Formula & System & Functional & Unit cell dimension c [Å] & Mass density [g/cm^3] & Mean nearest-neighbor separation [Å] & Distance from cadmium to the closest atom in its first coordination shell [Å] & Maximum first-shell bond length around cadmium [Å] & Lattice strain perpendicular to the (10-10) planes [%] & experimental value \\
\hline
ilmenite-type CdO3Sn & (10-10)-plane biaxial strain: -2.4% & r²SCAN & 14.66 & 7.320 & 2.069 & 2.191 & 2.492 & 2.244 & unstrained CdO3Sn (R-3): a = 5.453, c = 14.96 Å; unstrained CdO3Sn (perovskite type, Pnma): density = 7.615 g/cm³ (X-ray cell volume) \\